Computed values

compound, space group, case, functional, calculated band gap [eV], experiment
Cs2SnZnBr6, I4/m, -, LAK, 1.73, -
Hf5MoC4, P-3m1, 2 GPa, vdW-DF-cx, 0.00, -
Ti3AlB2, P63/mmc, -, DFT-PBE, 0.00, -
CuPt-ordered Ga0.5Al0.5As, -, [0001] axis strained uniaxially by -3%, GLLB-SC, 1.12, -
wurtzite boron monoarsenide, -, -, GFN1-xTB (tight binding), 2.00, "BAs (zincblende, F-43m): band gap 1.82 eV"
ordered Sn0.5Si0.5O2, C2, "+3% [001] uniaxial strain, lateral dimensions fixed", HSE06@PBE, 4.76, -
AlGaN2, P4/mmm, +0.5% uniaxial strain along [110], DFT (r2SCAN), 1.73, -
Nb2SSe2Te, P3m1, under biaxial strain of +0.5% in the (0001) plane, PBE+D3(BJ), 0.00, -
KScCd2F8, Cm, "+1.5% uniaxial strain along [010], other dimensions held", rev-vdW-DF2, 3.51, -
ordered Zn0.5Hg0.5I2, P-4m2, -, r2SCAN+rVV10, 1.98, -
ordered Mg0.375Zn0.625O, P3m1, "P3m1 configuration, 12% heteroatomic pairs", HSE03, 2.62, -
tetragonal bismuthyl iodide, P4/nmm, -, HSE06@PBE, 2.34, "band gap 1.8 eV (PbFCl type, approximate)"
NaAgGa2S4, C2/m, 1 GPa, DFT (LDA), 0.81, -
ordered In0.5Al0.5N, P3m1, -, GW (G0W0@LDA), 1.86, "In0.5Al0.5N (alloy, wurtzite, P63mc): optical gap 2.56 eV (film, sputtered on sapphire, degenerate n-type 10^20-10^21 cm-3, Burstein-Moss shifted)"
Ga2AlN3, Cm, -, PBE+D3(BJ), 2.42, "Ga2AlN3 (alloy, P63mc): band gap 4.09 eV (film, photoluminescence peak)"
In2B4N3P3, Amm2, -, r2SCAN+rVV10, 0.65, -